{"formula": "iron chromium sulfide", "sg": "C2/m, #12", "xc": "PBE", "average volume per atom [Å³/atom]": 14.9, "experimental value": "FeCr2S4 (Fd-3m): volume 17.83 Å³/atom (diffraction)"}
{"formula": "ClLi₇N₂", "sg": "R3m, #160", "xc": "r²SCAN", "average volume per atom [Å³/atom]": 11.3}
{"formula": "Os4Al13", "sg": "C2/m", "xc": "r²SCAN", "average volume per atom [Å³/atom]": 15.3}
{"formula": "CFe₂SiU", "sg": "Cmcm, #63", "case": "non-spin-polarized", "xc": "r²SCAN", "average volume per atom [Å³/atom]": 12.7}